First-principles data

rhombohedral ZrHf3CN3 [R3m] was studied in PET-OMat-S (machine-learned potential), where its volume per atom equals 12.0 A^3/atom.
Within rigid-ion Morse (force field), tetragonal ZrGeSi2O8 [I-4] (-0.75% biaxial strain parallel to (001)) is found to have a volume per atom of 9.8 A^3/atom.
Within SCAN, cubic Mg4GeSiO8 [F-43m] is found to have a volume per atom of 9.6 A^3/atom.
orthorhombic Hf2BiKO6 [Amm2] (+0.8% biaxial strain parallel to (001)) was studied in PET-OMAD-S (machine-learned potential), where its volume per atom equals 14.1 A^3/atom.
Within PBEsol, orthorhombic Sn2Cs2Cl3Br3 [Pmm2] is found to have a volume per atom of 35.9 A^3/atom.
titanium aluminum carbide 312 MAX phase (under uniaxial strain of +3% in the [0001] direction) was studied in PBEsol, where its volume per atom equals 12.7 A^3/atom.
orthorhombic Al8CoNiIr2 [C222] was studied in PBEsol, where its volume per atom equals 14.9 A^3/atom.
Within PET-OMat-S (machine-learned potential), tetragonal zirconia is found to have a volume per atom of 11.6 A^3/atom. When it is measured, the volume is 11.16 Å³/atom (diffraction).